{"formula": "spinel CdIn2O4", "sg": "Fd-3m", "xc": "HSEsol", "average volume per atom [Å³/atom]": 14, "lab value": "volume 13.75 Å³/atom (diffraction)"}
{"formula": "cubic BAs", "case": "r2SCAN-optimized structure", "xc": "AFQMC", "remark": "in a supercell of 8 atoms, carried to the infinite crystal by the RPA", "average volume per atom [Å³/atom]": 14, "lab value": "volume 13.63 Å³/atom (diffraction)"}
{"formula": "zircon-type YCrO₄", "xc": "DFT (PBEsol)", "average volume per atom [Å³/atom]": 13, "lab value": "volume 13.17 Å³/atom (diffraction)"}
{"formula": "ErVO4", "sg": "I41/amd", "xc": "r²SCAN+D3", "average volume per atom [Å³/atom]": 13, "lab value": "volume 13.17 Å³/atom (diffraction)"}
{"formula": "Y₃Ga₅O₁₂", "sg": "#230", "xc": "BLYP", "average volume per atom [Å³/atom]": 12, "lab value": "volume 11.55 Å³/atom (diffraction)"}
{"formula": "Li3N", "sg": "P6/mmm", "xc": "DFT (PBEsol)", "average volume per atom [Å³/atom]": 11, "lab value": "volume 11.36 Å³/atom (diffraction)"}
{"formula": "K₂CuIn₃Se₆", "sg": "#15", "xc": "RPBE", "remark": "it relaxed far from the starting structure", "average volume per atom [Å³/atom]": 33, "lab value": "volume 28.88 Å³/atom (293 K, diffraction)"}
{"formula": "PrLuSe₃", "sg": "#63", "xc": "r²SCAN+rVV10", "average volume per atom [Å³/atom]": 26, "lab value": "volume 25.67 Å³/atom (193 K, diffraction)"}
{"formula": "2-MnP₄", "sg": "#2", "xc": "vdW-DF2", "average volume per atom [Å³/atom]": 16, "lab value": "volume 14.61 Å³/atom (diffraction)"}
{"formula": "permingeatite (Cu₃SbSe₄)", "xc": "DFT (PBEsol)", "average volume per atom [Å³/atom]": 22, "lab value": "volume 22.59 Å³/atom (diffraction)"}
{"formula": "pyrite-type NiS₂", "sg": "#205", "xc": "vdW-DF-cx", "average volume per atom [Å³/atom]": 14, "lab value": "volume 15.24 Å³/atom (135 K, diffraction)"}
{"formula": "La₂Ti₂O₇", "sg": "#4", "xc": "r²SCAN+rVV10", "average volume per atom [Å³/atom]": 13, "lab value": "volume 12.65 Å³/atom (diffraction)"}
{"formula": "melilite-type Ca₂MgSi₂O₇", "xc": "r²SCAN+D4", "average volume per atom [Å³/atom]": 13, "lab value": "volume 12.81 Å³/atom (diffraction)"}
{"formula": "LaIr₃", "sg": "#166", "xc": "optB88-vdW", "average volume per atom [Å³/atom]": 19}
{"formula": "NaOsO3", "sg": "Pnma", "xc": "optB86b-vdW", "average volume per atom [Å³/atom]": 11}
{"formula": "Cd4As2I3", "sg": "Pa-3", "xc": "optB88-vdW", "average volume per atom [Å³/atom]": 32, "lab value": "volume 30.46 Å³/atom (diffraction)"}